DFT results

Compound & Symmetry & experiment & Theory & Remark & E_form [eV/atom] \\
\hline
Li2ReSe3 & R-3c, rhombohedral & - & DFT-r2SCAN & - & -0.7 \\
Mg2CdAuZn4 & Pm & - & DFT-r2SCAN & - & -0.1 \\
Cu2ZnGeTe4 & Ama2, orthorhombic & - & PET-MAD-S 1.6 (machine-learned potential) & - & -0.2 \\
Ni2PdSn4 & R-3m, rhombohedral & - & optPBE-vdW & - & -0.3 \\
Ca2TaZrO6 & R3, rhombohedral & - & OFR2 & - & -3.1 \\
nickel titanium oxide & Pnma, orthorhombic & NiTiO3 (R-3): formation enthalpy = -1202.4 kJ/mol (298 K) & DFT-r2SCAN & - & -2.4 \\
Nb3Ru6AlAg2 & Immm, orthorhombic & - & DFT-r2SCAN & - & -0.1 \\
TiNbW2C3 & Cm, monoclinic & - & mBEEF & - & -0.4 \\
Sc4Co2Sn5 & C2/m, monoclinic & - & DFT-PBEsol & - & -0.5 \\
CsRbZn2SbP & P-3m1, trigonal & - & DFT-r2SCAN & - & -0.5 \\
Pt2Ni & P-3m1, trigonal & - & SOGGA11 & - & -0.1 \\
ZnNi3 & I4/mmm, tetragonal & - & DFT-r2SCAN & doubtful: it includes the strain energy of another functional's geometry & -0.1 \\
PbMg2S3 & P3m1, trigonal & - & AM05 & doubtful: it includes the strain energy of another functional's geometry & -1.0 \\
monoclinic barium bismuth oxide & C2/m, monoclinic & - & DFT-PBEsol & - & -1.9 \\
BaPbSn2O6 & Pmm2, orthorhombic & - & DFT-PBEsol & - & -1.9 \\
C49 TiSi2 & Cmcm & TiSi2 (Fddd): formation enthalpy = -170.9 kJ/mol (powder, high-temperature calorimetry) & DFT-PBEsol & - & -0.7 \\
InGa2 & I4/mmm, tetragonal & - & DFT (LDA) & - & 0.1 \\
CaCdCu4O6 & Pmm2 & - & r2SCAN+D3(BJ) & doubtful: it includes the strain energy of another functional's geometry & -1.2 \\
CdSnAsP & P1, triclinic & - & DFT-HSE06 & doubtful: it includes the strain energy of another functional's geometry & -0.1 \\
BiTaS4 & C2/m, monoclinic & - & HSE06+D3(BJ) & doubtful: it includes the strain energy of another functional's geometry & -0.8 \\
Hf2Co6B & Fm-3m, cubic & - & DFT-PBEsol & - & -0.5 \\
Ba2SrSb2 & P-3m1, trigonal & - & DFT-HSE06 & - & -1.2 \\
Mn5Ni6Si & Immm, orthorhombic & - & MACE-MPA-0 (machine-learned potential) & - & -0.2 \\
AlB5N5Sb & P-6m2, hexagonal & - & rev-vdW-DF2 & - & 2.3 \\